{"compound": "half-Heusler titanium nickel tin", "space_group": "F-43m", "measured": "Debye temperature 417 K (calorimetric, low-temperature specific heat)", "method": "HSEsol", "Debye temperature TD [K]": 428}
{"compound": "BaSrTi2O6", "space_group": "Fm-3m", "system": "on the r2SCAN structure", "measured": "BaSrTi2O6 (alloy, Pm-3m): smallest direct gap 3.96 eV (film, optical transmittance)", "method": "B3LYP", "calculated Eg (direct) [eV]": 3.59}
{"compound": "Hg3Se2Br2", "space_group": "C2/m", "system": "on the r2SCAN+rVV10 structure", "measured": "band gap 2.22 eV (direct)", "method": "G₀W₀@r2SCAN", "calculated E_gap [eV]": 2.7}
{"compound": "rutile titania", "space_group": "P4_2/mnm", "system": "using the r²SCAN-relaxed structure", "measured": "band gap 3.0 eV (rutile, direct)", "method": "HSE06 with spin-orbit coupling", "calculated E_gap [eV]": 3.4}
{"compound": "LaNi", "space_group": "Cmcm", "method": "LAK", "mean atomic volume [A^3/atom]": 25}
{"compound": "stannite CZGSe", "space_group": "I-42m", "method": "rev-vdW-DF2", "formation energy from the elements [eV per atom]": -0.3}
{"compound": "chalcopyrite copper aluminum telluride", "measured": "band gap 2.06 eV (chalcopyrite, 300 K)", "method": "r2SCANh", "calculated Eg (direct) [eV]": 2.29}
{"compound": "zinc blende gallium(III) arsenide", "measured": "volume 22.59 Å³/atom (diffraction)", "method": "OFR2", "mean atomic volume [A^3/atom]": 23}
{"compound": "molybdenum diiodide", "space_group": "Cmce", "method": "r2SCAN", "calculated E_gap [eV]": 1.9}
{"compound": "B15Na", "space_group": "Imma", "measured": "a = 5.847, b = 10.298, c = 8.415 Å (diffraction, on the paper's own axes)", "method": "PBEsol", "unit-cell parameter a [angstrom]": 5.814, "b [angstrom]": 10.264, "c-axis length [angstrom]": 8.365}
{"compound": "Ru2SiV", "space_group": "Fm-3m", "method": "rVV10", "spin moment of vanadium [μ_B]": 0.79}
{"compound": "CdGe2Na2Se6", "space_group": "Cc", "measured": "volume 27.11 Å³/atom (296 K, diffraction)", "method": "vdW-DF3-opt2", "mean atomic volume [A^3/atom]": 27}
{"compound": "rock-salt NaF", "space_group": "Fm-3m", "measured": "volume 12.44 Å³/atom (303 K, diffraction)", "method": "r2SCAN+D4", "mean atomic volume [A^3/atom]": 12}
{"compound": "EuMnO3", "space_group": "Pnma", "method": "r2SCAN+U", "net spin moment [μ_B/atom]": 2.0}
{"compound": "iridium trisilicide", "space_group": "P6_3mc", "measured": "volume 13.57 Å³/atom (diffraction)", "method": "vdW-DF3-opt2", "mean atomic volume [A^3/atom]": 16}
{"compound": "rock salt calcium selenide", "method": "PBE+D3", "mean atomic volume [A^3/atom]": 25}
{"compound": "double perovskite barium magnesium tungstate", "measured": "static permittivity 19 (complex perovskite, at microwave frequency)", "method": "r2SCAN+rVV10", "total (electronic + ionic) dielectric constant": 20}
{"compound": "YBCO-124 (Ba2YCu4O8)", "method": "r2SCANh", "spin moment of copper [μ_B]": 0.63}
{"compound": "LaOs4Sb12", "space_group": "Im-3", "method": "r2SCAN+rVV10", "mean atomic volume [A^3/atom]": 24}
{"compound": "Hg2Pt", "space_group": "P4/mmm", "measured": "formation enthalpy -0.1534 eV/atom (quoted)", "method": "B3LYP", "formation energy from the elements [eV per atom]": 0.0}
{"compound": "α-LFP", "measured": "saturation moment per atom 0.6286 μB (orthorhombic olivine, single crystal, in a saturating field, 5 K, pulsed-field magnetization)", "method": "vdW-DF-cx", "remark": "in its own antiferromagnetic order", "net spin moment [μ_B/atom]": 0.0}
{"compound": "Rb4Ge(P2S6)2", "space_group": "C2/c", "method": "r2SCAN0", "calculated Eg (direct) [eV]": 4.35}
{"compound": "pyrite-type nickel diselenide", "method": "revPBE", "spin moment of nickel [μ_B]": 0.00}
{"compound": "Cr2GeC MAX phase", "space_group": "P63/mmc", "method": "revPBE+D3", "spin moment of chromium [μ_B]": 0.68}
{"compound": "nickel chromite", "space_group": "Fd-3m", "measured": "NiCr2O4 (I41/amd): bulk modulus 183 GPa (powder, 300 K, synchrotron XRD in helium-loaded diamond-anvil cell)", "method": "r2SCAN, Reuss's bound, as under hydrostatic pressure", "bulk modulus K [GPa]": 181}
{"compound": "alpha-tantalum metal", "method": "vdW-DF-cx", "net spin moment [μ_B/atom]": 0.0}
{"compound": "alpha-lithium zinc phosphate", "method": "PBEsol", "total (electronic + ionic) dielectric constant": 6}
{"compound": "EuOs4Sb12", "space_group": "Im-3", "measured": "a = 9.319 Å (X-ray diffraction)", "method": "PBEsol", "unit-cell parameter a [angstrom]": 9.311}
{"compound": "M'-type yttrium tantalate", "measured": "volume 12.21 Å³/atom (diffraction)", "method": "r2SCAN+D3", "mean atomic volume [A^3/atom]": 12}
{"compound": "skutterudite cobalt triantimonide", "measured": "longitudinal speed of sound 4.65 km/s (skutterudite, 298 K, 95% dense), transverse speed of sound 2.643 km/s, Debye temperature 307 K (from the speed of sound)", "method": "vdW-DF-cx", "longitudinal sound speed [km/s]": 4.78, "transverse speed of sound [km/s]": 2.83, "Debye temperature TD [K]": 328}
{"compound": "sphalerite-type cadmium selenide", "measured": "CdSe (P63mc): bulk modulus 53 GPa", "method": "HSE06+D3", "bulk modulus K [GPa]": 57}
{"compound": "zirconium silicon sulfide", "space_group": "P4/nmm", "method": "HSEsol", "aggregate shear modulus [GPa]": 107, "orientation-averaged Young's modulus [GPa]": 259, "orientation-averaged Poisson's ratio": 0.212, "elastic stiffness c11 [GPa]": 293, "elastic stiffness c12 [GPa]": 81.5, "elastic stiffness c13 [GPa]": 84.8}